According to Boltzmann equation in the hybrid HSE06, the holmium tantalum oxide HoTa₃O₆ (P6₃22) (temperature: 300) has an average κL at 300 K (HSE06, BTE) of 28.29 W/(m·K), a HSE06 lattice thermal conductivity along the least conductive direction at 300 K of 9.01 W/(m·K), a lattice thermal conductivity anisotropy κ_max/κ_min at 300 K (HSE06) of 4.2, a mean relative phonon linewidth at 300 K (HSE06) of 0.5 % and an off-diagonal fraction κOD/κL at 300 K from phonon Boltzmann transport at the HSE06 level of 1.14 %.
At the Boltzmann equation in the hybrid HSE06 level, the hafnium nickel silicide HfNiSi (F4̄3m) (temperature: 300) shows an average κL at 300 K (HSE06, BTE) of 36.78 W/(m·K), a lowest principal lattice thermal conductivity (LTC) at 300 K from an HSE06 phonon BTE calculation of 36.78 W/(m·K), a κL,max/κL,min at 300 K (HSE06, BTE) of 1.00, an average phonon linewidth-to-frequency ratio at 300 K from the Boltzmann transport equation with HSE06 of 0.46 % and an off-diagonal fraction κOD/κL at 300 K from phonon Boltzmann transport at the HSE06 level of 0.11 %.
At the Boltzmann equation in the hybrid HSE06 level, YNb3O6 (P-62m) (temperature: 300) shows an average κL at 300 K (HSE06, BTE) of 34.22 W/(m·K), a lowest principal lattice thermal conductivity (LTC) at 300 K from an HSE06 phonon BTE calculation of 16.66 W/(m·K), a κL,max/κL,min at 300 K (HSE06, BTE) of 2.58, an average phonon linewidth-to-frequency ratio at 300 K from the Boltzmann transport equation with HSE06 of 0.39 % and an off-diagonal fraction κOD/κL at 300 K from phonon Boltzmann transport at the HSE06 level of 0.65 %.
In the lab, LiCoO2 (R-3m) shows a thermal conductivity of 4 W/(m K) (polycrystal, 280 K, steady-state). At the Boltzmann equation in the hybrid HSE06 level, layered LCO (temperature: 300) shows an average κL at 300 K (HSE06, BTE) of 24.94 W/(m·K), a lowest principal lattice thermal conductivity (LTC) at 300 K from an HSE06 phonon BTE calculation of 7.58 W/(m·K), a κL,max/κL,min at 300 K (HSE06, BTE) of 4.44, an average phonon linewidth-to-frequency ratio at 300 K from the Boltzmann transport equation with HSE06 of 1.70 % and an off-diagonal fraction κOD/κL at 300 K from phonon Boltzmann transport at the HSE06 level of 1.00 %.
At the Boltzmann equation in the hybrid HSE06 level, Ba3(PO4)2 (R-3m) (temperature: 300) shows an average κL at 300 K (HSE06, BTE) of 1.44 W/(m·K), a lowest principal lattice thermal conductivity (LTC) at 300 K from an HSE06 phonon BTE calculation of 1.32 W/(m·K), a κL,max/κL,min at 300 K (HSE06, BTE) of 1.26, a mean relative phonon linewidth at 300 K (HSE06) of 4.2 % and an off-diagonal fraction κOD/κL at 300 K from phonon Boltzmann transport at the HSE06 level of 18.00 %.
According to Boltzmann equation in the hybrid HSE06, Se1 Si2 Zn1 (R3m) (temperature: 300, grain: 20) has an average κL at 300 K (HSE06, BTE) of 22.36 W/(m·K), a lowest principal lattice thermal conductivity (LTC) at 300 K from an HSE06 phonon BTE calculation of 17.98 W/(m·K), a κL,max/κL,min at 300 K (HSE06, BTE) of 1.37, an average phonon linewidth-to-frequency ratio at 300 K from the Boltzmann transport equation with HSE06 of 0.66 %, an off-diagonal fraction κOD/κL at 300 K from phonon Boltzmann transport at the HSE06 level of 0.41 % and an average lattice thermal conductivity at 300 K for a grain size of 20 nm (HSE06) of 5.86 W/(m·K).
According to Boltzmann equation in the hybrid HSE06, Cu3 Ge1 Nb2 O11 Ta1 (C2/c) (temperature: 300) has an average κL at 300 K (HSE06, BTE) of 3.76 W/(m·K), an average phonon linewidth-to-frequency ratio at 300 K from the Boltzmann transport equation with HSE06 of 1.99 % and an off-diagonal fraction κOD/κL at 300 K from phonon Boltzmann transport at the HSE06 level of 17.74 %.
At the Boltzmann equation in the hybrid HSE06 level, BaCaSn2Te2O12 (P312) (temperature: 300) shows an average κL at 300 K (HSE06, BTE) of 5.60 W/(m·K), a lowest principal lattice thermal conductivity (LTC) at 300 K from an HSE06 phonon BTE calculation of 2.20 W/(m·K), a κL,max/κL,min at 300 K (HSE06, BTE) of 3.32, an average phonon linewidth-to-frequency ratio at 300 K from the Boltzmann transport equation with HSE06 of 0.96 % and an off-diagonal fraction κOD/κL at 300 K from phonon Boltzmann transport at the HSE06 level of 7.79 %.
At the Boltzmann equation in the hybrid HSE06 level, Al2 C1 S1 (I4̄2d) (temperature: 300) shows an average κL at 300 K (HSE06, BTE) of 62.62 W/(m·K), a lowest principal lattice thermal conductivity (LTC) at 300 K from an HSE06 phonon BTE calculation of 60.30 W/(m·K), a κL,max/κL,min at 300 K (HSE06, BTE) of 1.12 and an average phonon linewidth-to-frequency ratio at 300 K from the Boltzmann transport equation with HSE06 of 0.30 %.
At the Boltzmann equation in the hybrid HSE06 level, YTa2NbO6 (Cmcm) (temperature: 300) shows an average κL at 300 K (HSE06, BTE) of 22.78 W/(m·K), a lowest principal lattice thermal conductivity (LTC) at 300 K from an HSE06 phonon BTE calculation of 9.54 W/(m·K), a κL,max/κL,min at 300 K (HSE06, BTE) of 3.09, an average phonon linewidth-to-frequency ratio at 300 K from the Boltzmann transport equation with HSE06 of 0.44 % and an off-diagonal fraction κOD/κL at 300 K from phonon Boltzmann transport at the HSE06 level of 0.60 %.
According to Boltzmann equation in the hybrid HSE06, the copper beryllium aluminum oxide CuBe₄AlO₆ (R3̄m) (temperature: 300) has an average κL at 300 K (HSE06, BTE) of 99.64 W/(m·K), a lowest principal lattice thermal conductivity (LTC) at 300 K from an HSE06 phonon BTE calculation of 44.07 W/(m·K), a κL,max/κL,min at 300 K (HSE06, BTE) of 2.89, an average phonon linewidth-to-frequency ratio at 300 K from the Boltzmann transport equation with HSE06 of 0.31 % and an off-diagonal fraction κOD/κL at 300 K from phonon Boltzmann transport at the HSE06 level of 0.33 %.
According to Boltzmann equation in the hybrid HSE06, BaAu2SiTe4 (I222) (temperature: 300) has an average κL at 300 K (HSE06, BTE) of 0.45 W/(m·K), a lowest principal lattice thermal conductivity (LTC) at 300 K from an HSE06 phonon BTE calculation of 0.22 W/(m·K), a κL,max/κL,min at 300 K (HSE06, BTE) of 2.97, an average phonon linewidth-to-frequency ratio at 300 K from the Boltzmann transport equation with HSE06 of 5.81 % and an off-diagonal fraction κOD/κL at 300 K from phonon Boltzmann transport at the HSE06 level of 16.29 %.
At the Boltzmann equation in the hybrid HSE06 level, the lithium barium nitride LiBaN (Pnma) (temperature: 300) shows an average κL at 300 K (HSE06, BTE) of 2.79 W/(m·K), a lowest principal lattice thermal conductivity (LTC) at 300 K from an HSE06 phonon BTE calculation of 1.67 W/(m·K), a κL,max/κL,min at 300 K (HSE06, BTE) of 2.91, an average phonon linewidth-to-frequency ratio at 300 K from the Boltzmann transport equation with HSE06 of 6.00 % and an off-diagonal fraction κOD/κL at 300 K from phonon Boltzmann transport at the HSE06 level of 13.00 %.
According to Boltzmann equation in the hybrid HSE06, sulvanite Cu₃VS₄ (temperature: 300) has an average κL at 300 K (HSE06, BTE) of 7.73 W/(m·K), a lowest principal lattice thermal conductivity (LTC) at 300 K from an HSE06 phonon BTE calculation of 7.73 W/(m·K), a κL,max/κL,min at 300 K (HSE06, BTE) of 1.00 and an average phonon linewidth-to-frequency ratio at 300 K from the Boltzmann transport equation with HSE06 of 2.31 %.
At the Boltzmann equation in the hybrid HSE06 level, the sodium tantalum oxide NaTaO₂ (P6₃/mmc) (temperature: 300) shows an average κL at 300 K (HSE06, BTE) of 47.79 W/(m·K), a HSE06 lattice thermal conductivity along the least conductive direction at 300 K of 6.72 W/(m·K), a lattice thermal conductivity anisotropy κ_max/κ_min at 300 K (HSE06) of 10.2, a mean relative phonon linewidth at 300 K (HSE06) of 0.9 % and an off-diagonal fraction κOD/κL at 300 K from phonon Boltzmann transport at the HSE06 level of 0.18 %.
According to Boltzmann equation in the hybrid HSE06, Sn4GeSi3 (P-43m) (temperature: 300) has an average κL at 300 K (HSE06, BTE) of 69.32 W/(m·K), a lowest principal lattice thermal conductivity (LTC) at 300 K from an HSE06 phonon BTE calculation of 69.32 W/(m·K), a κL,max/κL,min at 300 K (HSE06, BTE) of 1.00, a mean relative phonon linewidth at 300 K (HSE06) of 0.3 % and an off-diagonal fraction κOD/κL at 300 K from phonon Boltzmann transport at the HSE06 level of 0.27 %.